DFT results

In experiments on bulk WO2Cl2 (Cc), the band gap is 2.8 eV (UV-vis diffuse reflectance). HSE12s gives a free-standing 2D crystal of monoclinic WO2Cl2 in Cc, no. 9 (2 layers) a theoretical bandgap of 3.3 eV.
HISS predicts that a (010)-oriented monoclinic ScZr5N6 surface in C2/m, no. 12 (14.5 Å film) has a theoretical bandgap of 0.0 eV.
PBEsol predicts that a (010)-oriented orthorhombic Hf3Ti2In surface in Cmmm, no. 65 (19.8 Å film) has a theoretical bandgap of 0.0 eV.
HSEsol gives the (100) surface of LaTaGe in P4/nmm (10.1 Å film) a theoretical bandgap of 0.0 eV.
Experimentally, BeSe (F-43m) has a band gap of 4.2 eV. HSE06 gives zinc-blende BeSe a theoretical bandgap of 3.5 eV.
Experimentally, bulk NbC0.5 (alloy, orthorhombic) has a band gap of 0 eV (a metal, no gap). PBEsol predicts that a (010)-oriented alpha-Nb2C surface in Pnma, no. 62 (9.2 Å film) has a theoretical bandgap of 0.0 eV.
HSE06 predicts that a (100)-oriented tetragonal AuCu8 surface in I4/mmm, no. 139 (11.6 Å film) has a theoretical bandgap of 0.0 eV.
HSE06 predicts that LaPu2B6C3 in R-3m (remark: not the ground state) has a theoretical bandgap of 0.0 eV.
MS1 gives a (100)-oriented orthorhombic ordered Ga0.5Al0.5Sb surface in Pmn21, no. 31 (4.3 Å film) a theoretical bandgap of 1.6 eV.
r2SCAN+rVV10 gives a (010)-oriented monoclinic Ni2AuAgSn4 surface in C2/m, no. 12 (10.2 Å film) a theoretical bandgap of 0.0 eV.
PBEsol gives a (100)-oriented monoclinic ordered In0.4Al0.6N surface in C2, no. 5 (7.3 Å film) a theoretical bandgap of 0.5 eV.
PBE0 predicts that orthorhombic CaMg3F8 in Immm, no. 71 has a theoretical bandgap of 9.9 eV.
DSH predicts that HfGeO4 in I41/amd has a theoretical bandgap of 7.6 eV.
PBEsol gives a (010)-oriented monoclinic Ba6NO3F2 surface in C2/m, no. 12 (11.7 Å film) a theoretical bandgap of 0.0 eV.
HSE06 gives a (11-20)-oriented rhombohedral Ba2CaBiO6 surface in R-3, no. 148 (9.2 Å film) a theoretical bandgap of 0.0 eV.
PBEsol+DMFT predicts that monoclinic VFe5C2 in P21, no. 4 has a theoretical bandgap of 0.0 eV.